Simulation summary

C1 N3 Ti4 [No. 65], (001) plane strained biaxially by +2%
functional: CHGNet 0.3.0 (machine-learned potential)
average volume per atom: 10 Å³/atom

wurtzite mercury(II) sulfide, ε_[11-20] = -3.6%, uniaxial
functional: PET-MAD-S 1.6 (machine-learned potential)
average volume per atom: 26 Å³/atom
expt.: unstrained HgS (F-43m): volume = 25.05 Å³/atom (diffraction)

Ge1 O4 Si1 [No. 65], ε_[100] = -0.75%, uniaxial
functional: PET-MAD-S 1.6+D3(BJ) (machine-learned potential)
average volume per atom: 8 Å³/atom

I1 K10 N3 [No. 187]
functional: PET-OMAD-S (machine-learned potential)
average volume per atom: 36 Å³/atom